crystal; symmetry; system; theory; remark; result
Zr3In; Pmma; pH: 7; a Pourbaix diagram (r²SCAN, with tabulated energies of ions and oxides); -; "driving force to decompose in water at pH 7 and 1.23 V 8.94 eV per atom; share of its atoms other than O and H that dissolve or leave as gas at pH 7 and 1.23 V 0.00 %; volume of the solids with oxygen that it turns into at pH 7 and 1.23 V, over its own 1.9"
NaMo2(PO4)3; C2; -; r²SCAN+U; -; magnetic moment 0.00 μB/atom
PaTaC2(112) slab; Pnma; -; r2SCAN meta-GGA; -; work function 3.94 eV
YInTe2; R-3m; -; r²SCANh; -; formation energy -1.20 eV/atom
NiCu16ZnGe6(100) slab; Pm; non-spin-polarized; r2SCAN meta-GGA; -; surface energy 1.13 J/m2
YAsO4; P21/c; carriers: electrons; HSE06 hybrid DFT; -; least vertical distance from the electrons' band to the next, near its edge, in HSE06, up to 5 eV 0.93 eV
CuAlF6; R-3; -; r²SCAN+rVV10; -; "shear modulus 61 GPa; Young's modulus 139 GPa"
Mo3Ru; Pm-3n; slab: large; RPBE; +0.18 eV on another face; adsorption energy of N less that of O by RPBE -0.37 eV
CrPO4; C2/m; -; HSE06 hybrid DFT; -; calculated band gap 4.20 eV
BaPtGe(100) slab; P213; -; r2SCAN meta-GGA; -; surface energy 0.95 J/m2
Ba3PbSn4O12; P4mm; -; DFT-LDA; -; volume 13.6 Å³/atom
HfGe2MoTe3O2F16; C2; -; r²SCAN+rVV10; -; "density 4.93 g/cm³; energy above competing phases 34 meV/atom; cohesive energy 4.48 eV/atom"
ordered Sn0.5Si0.5F3(2-1-16) slab; R-3; -; r²SCAN+rVV10; -; surface energy 0.34 J/m2
Ra2InSb2F(100) slab; P42/mcm; -; r2SCAN meta-GGA; may be polar; surface energy 0.58 J/m2
marcasite-type RuSb2(001) slab; -; -; r2SCAN meta-GGA; -; surface energy 1.31 J/m2
CdZn2S3; Cc; -; r²SCAN+rVV10; -; volume 21.1 Å³/atom